* cubic LaTcN3 (space group Pm-3m, No. 221): r2SCAN+rVV10 density 7.65 g/cm³, cohesive energy 5.89 eV/atom, states at Fermi level 0.265 per eV per atom
* orthorhombic HfMoB2 (space group Amm2, No. 38): PBEsol resistivity at 300 K of a square wire 8 nm wide 33.6 μΩ cm
* trigonal LaGeSbO6 (space group P312, No. 149): HSE06 calculated band gap 5.6 eV
* Zn2Mo3O8 (space group P63mc): r2SCANh energy of formation -2.0 eV/atom
* YRh2Zn (space group P4/mmm): r2SCAN volume 16 Å³/atom
* orthorhombic LiSr2Sn3 (space group Pmmn, No. 59): PBE volume 30 Å³/atom
* LiRh6BP3 (space group P-6m2): r2SCAN density 8.46 g/cm³, cohesive energy 5.27 eV/atom, states at Fermi level 0.37 per eV per atom
* orthorhombic BiRhS (space group Pca21, No. 29): r2SCAN energy of formation -0.5 eV/atom
* trigonal K3Nb3O6(BO3)2 (space group P31m, No. 157): r2SCAN+rVV10 volume 13 Å³/atom; vs experiment: volume 13.16 Å³/atom (diffraction)
* LuBr3 (space group P63/mmc): HSE06+D3 calculated least direct gap 3.73 eV, density 4.88 g/cm³, energy above competing phases 112 meV/atom; vs experiment: LuBr3 (rhombohedral, R-3): density 5.17 g/cm³
* rhombohedral LiTeCl2 (space group R-3m, No. 166): r2SCAN+D4 volume 25 Å³/atom
* body-centered tetragonal boron nitride: r2SCAN+D4 volume 6 Å³/atom; vs experiment: BN (F-43m): volume 5.91 Å³/atom (diffraction)
* tetragonal ScFePtGa7 (space group I4mm, No. 107): r2SCAN largest atomic moment 2.18 μB, magnetisation 0.00 T, size of the spin polarisation at Fermi level 0.0 %, lead of parallel spins over the best other order -25 meV per magnetic atom
* rhombohedral CsNa(IO3)2 (space group R3, No. 146): r2SCAN energy of formation -1.0 eV/atom
* scheelite-type BaMoO4 (space group I41/a): r2SCAN, averaged at 300 K mean hole mass 4.48 mₑ
* cubic SrYTl2 (space group Fm-3m, No. 225): PBEsol density 8.40 g/cm³, states at Fermi level 0.67 per eV per atom
* orthorhombic Hg3Ga2S2Br4 (space group Pnnm, No. 58): HSE06 calculated band gap 2.9 eV
* orthorhombic Rb2MgGeCl6 (space group Pmc21, No. 26): r2SCAN+rVV10 energy above competing phases 26 meV/atom
* tetragonal RbInTe2 (space group I4/mcm, No. 140): G0W0 with spin-orbit coupling calculated band gap 2.1 eV
* Rb10Cu7Hg5Te20 (space group P-4m2), wavelength: 555, thickness: 200: r2SCAN redness a* -6, yellowness b* -8, chroma C* 10, share of sunlight that a flat surface absorbs 59 %, transmittance of daylight through a film 200 nm thick 6 %, width of the hyperbolic range of photon energy 1.39 eV
* orthorhombic SnGeSe2 (space group Pmc21, No. 26): DD-r2SCANH with spin-orbit coupling excess of the least direct gap over the band gap by DD-r2SCANH 0.30 eV
* tetragonal LiPdPtCu (space group P4/nmm, No. 129): r2SCAN volume 13 Å³/atom
* tetragonal zirconium titanate (space group I-4m2, No. 119): r2SCAN calculated Kane energy of the transition across the least direct gap 1.85 eV
* hexagonal Mn(OH)Br (space group P63mc, No. 186): r2SCAN+rVV10 density 4.37 g/cm³, energy above competing phases -4 meV/atom, cohesive energy 3.89 eV/atom
* monoclinic lithium zirconate (space group C2/m, No. 12): r2SCAN+rVV10 volume 10 Å³/atom
* hexagonal Zr4P3Te (space group P-6m2, No. 187), wavelength: 633, thickness: 10: PBEsol least plasma energy over polarisations 3.20 eV, ratio of the second-greatest to the greatest of the three principal plasma energies 1, reflectance at 633 nm 49 %, plasmonic quality −ε1/ε2 at 633 nm 0.00, lightness L* 75, redness a* -1
* BaIn2Te4 (space group I422): r2SCAN+rVV10 net moment 0.0 μB/atom
* trigonal NiSbTe (space group P3m1, No. 156): r2SCAN calculated band gap 0.0 eV
* Pd2Cu2Zn3Sn (space group R-3m), compare: mixture: LDA against the same mixture energy in LDA above the mixture of its competing phases 69 meV per atom
* rock salt yttrium phosphide (space group Fm-3m, No. 225): PBEsol phonon-limited resistivity at 300 K along the best direction 19.48 μΩ cm, ratio of the highest to the lowest resistivity by direction 1.00, phonon-limited resistivity at 77 K by Ziman's formula 1.49 μΩ cm, rise of the phonon-limited resistivity with temperature at 300 K 0.41 % per K, Drude lifetime of the electrons at 300 K 39.0 fs, plasma energy in PBEsol 2.54 eV
* rhombohedral Na7SbS6 (space group R3, No. 146): r2SCAN calculated Kane energy of the transition across the least direct gap 0.24 eV
* orthorhombic LuCo3O6 (space group Pnma, No. 62): Boltzmann equation in r2SCAN share of the lattice thermal conductivity that is tunnelling between modes at 300 K by the Boltzmann equation in r2SCAN 6 %, mean width of the phonons, as a share of their frequency, at 300 K by the Boltzmann equation in r2SCAN 0.7 %